- MoSeTe in P-3m1: rev-vdW-DF2 theoretical min. direct gap 1.220 eV
- face-centered cubic palladium: SCAN (remark: doubtful) electronic density of states near the Fermi level (within about 0.4 eV) 1.527 states/eV per atom
- Si2CGe in Pmm2, neutral Ge interstitial, 32-atom cell, from the pure elements: PBEsol (remark: doubtful) ΔEf 0.9 eV
- ordered InAl0.5Ga0.5O3 in Pm, monoclinic: HSE06+D3(BJ)-ATM theoretical Eg 3.2 eV
- ordered Sb2S1.5Se0.5Te, neutral vacancy on the tellurium sublattice (6-fold site) in a sheet, supercell size: 20 atoms: PBE (remark: doubtful) cell spin magnetic moment 0.000 μB
- AuBeSb in P63mc: SevenNet-0 (machine-learned potential) (remark: doubtful: it relaxed to a cell whose proportions differ from the given one's by over 8%) cell volume per atom 21 Å³/atom
- ordered Mg0.5Zn0.5O in R-3m, rhombohedral, indium substituting for magnesium, biaxially strained by -1.6% in the (0001) plane ({111} in cubic notation), substituted fraction 1/7: PBE theoretical max. energy gap near EF 1.881 eV, theoretical occupied-unoccupied gap 0.000 eV [expt.: Mg0.5Zn0.5O (alloy): band gap 4.5 eV (film, metastable solid solution)]
- Mg6P2SbAs in C2/m: PBEsol avg. distance from As to its 6 NNs 2.671 Å, avg. distance from Sb to its 6 NNs 2.847 Å
- ordered Si0.5Sn0.5 in Ama2, orthorhombic, neutral vacancy on the tin sublattice (next to 2 Si and 2 Sn), supercell size: 48 atoms: PBEsol electronic density of states near the Fermi level (within about 0.4 eV) 0.402 states/eV per atom
- ordered As2S1.5Se1.5 in Cm, monoclinic, two-dimensional crystal, 1-layer-thick film: PBE+D3(BJ) average nearest-neighbour interatomic distance 2.436 Å, out-of-plane distance between the outermost atoms 5.692 Å, lattice constant a 3.657 Å, length of lattice vector b 9.168 Å
- spinel Zn2SnO4 in Fd-3m, neutral O vacancy, 28-atom cell: HSE06@PBE theoretical max. energy gap near EF 1.677 eV, theoretical occupied-unoccupied gap 1.677 eV
- TiMo3N4 in P63/mmc, hexagonal, neutral vacancy on the titanium sublattice, 32-atom supercell, referenced to the pure elements: PBEsol ΔEf 4.4 eV
- beta-tellurium dioxide, two-dimensional crystal, 2-layer: HSE06@PBE theoretical Eg 3.4 eV [expt.: TeO2 (Pbca): band gap 3.7 eV (nanostructure, 2 layers)]
- Pd6BiSb3Se4 in Cm, monoclinic: RPBE theoretical Eg 0.0 eV
- NbS2 (niobium disulfide) in P63/mmc, hexagonal, two-dimensional crystal, 5-layer: LDA electronic density of states near the Fermi level (within about 0.2 eV) 0.854 states/eV per atom
- Ge2SiN4 in Pm, neutral Ge vacancy (site 4 of 4), 28-atom cell: PBEsol highest spin magnetic moment among all atomic sites 0.712 μB
- AgAl(0001) slab in R-3m, rhombohedral, 9.0 Å thin film: r2SCAN (remark: doubtful) electronic density of states near the Fermi level (within about 0.2 eV) 0.333 states/eV per atom
- InGa2Al3N6 in P3m1, neutral In-on-Al antisite (site 1 of 3), 36-atom cell, from the pure elements: PBEsol ΔEf 3.1 eV
- CaNiZnP2 in I-4m2, neutral H interstitial, 25-atom cell, from the pure elements: PBEsol ΔEf 0.6 eV
- VMoN2 in P-3m1, (10-10) surface, 4.8 Å film: r2SCAN surface energy σ 2.2 J m⁻²
- SnBiSbSe4 in R3m, rhombohedral, neutral vacancy on the bismuth sublattice, 28-atom supercell, referenced to the pure elements: LDA ΔEf 2.0 eV
- Hf6O in P-31c, trigonal, neutral interstitial hydrogen atom, supercell size: 42 atoms: LDA electronic density of states near the Fermi level (within about 0.4 eV) 0.640 states/eV per atom
- PtGe2 (platinum digermanide) in Pnnm, orthorhombic, (001) slab, 7.3 Å thin film: PBE (remark: doubtful: it includes the strain energy of another functional's geometry) surface energy σ 1.0 J m⁻²
- ordered CoGe0.5Si0.5 in P21, monoclinic, neutral vacancy on the germanium sublattice (next to 7 Co, 3 Ge and 3 Si), supercell size: 32 atoms: PBE (remark: doubtful: the moment doesn't fit the electron count, so bands are partly filled on this k-mesh) cell spin magnetic moment 3.747 μB, highest spin magnetic moment among all atomic sites 0.593 μB
- wolframite-type ScTaO4 in P2/c: LDA formation enthalpy -3.7 eV atom⁻¹
- MoPt2-type VPt2(010) slab, 5.7 Å thin film: r2SCAN electronic density of states near the Fermi level (within about 0.2 eV) 1.311 states/eV per atom
- Li2ScInO4(100) slab in I-4m2, tetragonal, 4.2 Å thin film: r2SCAN surface energy σ 0.9 J m⁻²
- BaCoNiAs2 in I-4m2, tetragonal: LDA net magnetic moment μ 0.1 μB/atom
- ordered Ge0.5Si4.5C in P3m1, trigonal: GFN1-xTB (tight binding) bulk modulus K 90 GPa
- PtSn, (10-10) slab, about 7 Å thick, with indium in place of the outermost tin: PBEsol work function φ 4.0 eV
- LiPd2Sb(110) slab in Fm-3m, cubic, 4.5 Å thin film: WC theoretical Eg 0.0 eV
- W4Se7Te in P3m1, P substituting for Se (site 7 of 7), 1 in 21: r2SCAN+rVV10 (remark: doubtful) cell spin magnetic moment 0.267 μB, highest spin magnetic moment among all atomic sites 0.046 μB